Computed values

r2SCAN+U run on Mn2Ca5O7 (Immm) finished: calculated minimum vertical gap between the valence and conduction bands = 3.22 eV
r2SCAN+rVV10 run on CrBeCs2Cl6 (P-1) finished: calculated minimum vertical gap between the valence and conduction bands = 1.26 eV
DFT-HSE06 run on SnCs3F5 (I4cm) finished: calculated minimum vertical gap between the valence and conduction bands = 4.81 eV
DFT-HSE06 run on SrLaO2F (P3m1) finished: calculated minimum vertical gap between the valence and conduction bands = 5.61 eV, ρ_calc = 5.43 g/cm³, energy above the convex hull of competing phases = 76 meV per atom
r2SCAN+U+rVV10 run on WI2Br2 (Cmmm) finished: calculated minimum vertical gap between the valence and conduction bands = 0.73 eV
DFT-HSE06 run on TlLuS2 (R-3m) finished: calculated minimum vertical gap between the valence and conduction bands = 3.23 eV
DFT-r2SCAN run on Al3Bi2Na2F17 (C2/m) finished: calculated minimum vertical gap between the valence and conduction bands = 4.93 eV
DFT-HSE06 run on Tl2GeTe4 (I222) finished: calculated minimum vertical gap between the valence and conduction bands = 0.80 eV
PBE0 run on Ba3Br2F4 (I4/mmm) finished: calculated minimum vertical gap between the valence and conduction bands = 6.94 eV, ρ_calc = 5.05 g/cm³, energy above the convex hull of competing phases = 4 meV per atom
r2SCAN+U run on sodium cobalt oxide (I-42d) finished: calculated minimum vertical gap between the valence and conduction bands = 1.38 eV
DFT-HSE06 run on BeNaBr3 (C2) finished: calculated minimum vertical gap between the valence and conduction bands = 5.90 eV
DFT-HSE06 run on KTlHfO3 (P21/m) finished: calculated minimum vertical gap between the valence and conduction bands = 3.20 eV, ρ_calc = 5.84 g/cm³
DFT-r2SCAN run on Fe2Sr8O7N2 (C2/m) finished: calculated minimum vertical gap between the valence and conduction bands = 0.66 eV
DFT-PBE run on spinel magnesium scandium sulfide finished: calculated minimum vertical gap between the valence and conduction bands = 1.58 eV [experiment: band gap 3.0 eV (powder, 300 K, optical)]
DFT-r2SCAN run on LiNiO2 (C2/c) finished: calculated minimum vertical gap between the valence and conduction bands = 0.35 eV [experiment: LiNiO2 (R-3m): band gap 0.4 eV (powder)]
DFT-HSE06 run on CuBiO2 (P4/nmm) finished: calculated minimum vertical gap between the valence and conduction bands = 1.48 eV, ρ_calc = 9.78 g/cm³, energy above the convex hull of competing phases = 301 meV per atom
DFT-HSE06 run on ThTaO6B (Cmcm) finished: calculated minimum vertical gap between the valence and conduction bands = 5.46 eV
HSE06+D3 run on antimony(III) oxide fluoride (Pca21) finished: calculated minimum vertical gap between the valence and conduction bands = 4.59 eV, ρ_calc = 5.53 g/cm³, energy above the convex hull of competing phases = 67 meV per atom
DFT-r2SCAN run on Ho2CaO4 (Fd-3m) (remark: 4f levels left out) finished: calculated minimum vertical gap between the valence and conduction bands = 4.83 eV
DFT-HSE06 run on Li3Bi (R3m) finished: calculated minimum vertical gap between the valence and conduction bands = 1.22 eV
DFT-r2SCAN run on Pt5Li4O12 (P2/m) finished: calculated minimum vertical gap between the valence and conduction bands = 1.73 eV
r2SCAN+U run on CaNi(SeO3)2 (P21/m) finished: calculated minimum vertical gap between the valence and conduction bands = 3.56 eV
r2SCAN+U run on CrOF (Pnma) finished: calculated minimum vertical gap between the valence and conduction bands = 2.38 eV
DFT-PBE run on K2NH5 (P3m1) finished: calculated minimum vertical gap between the valence and conduction bands = 3.82 eV
DFT-HSE06 run on thorium oxydifluoride (P63/mmc) finished: calculated minimum vertical gap between the valence and conduction bands = 7.15 eV
DFT-r2SCAN run on TcMnO3 (R-3) finished: calculated minimum vertical gap between the valence and conduction bands = 1.27 eV
DFT-HSE06 run on MgBa2F6 (I4/mmm) finished: calculated minimum vertical gap between the valence and conduction bands = 9.11 eV, ρ_calc = 5.06 g/cm³, energy above the convex hull of competing phases = 26 meV per atom
DFT-HSE06 run on AcTlS4 (P4/nbm) finished: calculated minimum vertical gap between the valence and conduction bands = 2.56 eV
DFT-HSE06 run on KBi(SO4)2 (R32) finished: calculated minimum vertical gap between the valence and conduction bands = 5.94 eV, ρ_calc = 3.91 g/cm³, energy above the convex hull of competing phases = -7 meV per atom
DFT-HSE06 run on RuLiF4 (I41md) finished: calculated minimum vertical gap between the valence and conduction bands = 2.67 eV
DFT-HSE06 run on GaTeI (Pnnm) finished: calculated minimum vertical gap between the valence and conduction bands = 2.37 eV
DFT-HSE06 run on Ba2RaSb2 (Pnma) finished: calculated minimum vertical gap between the valence and conduction bands = 1.00 eV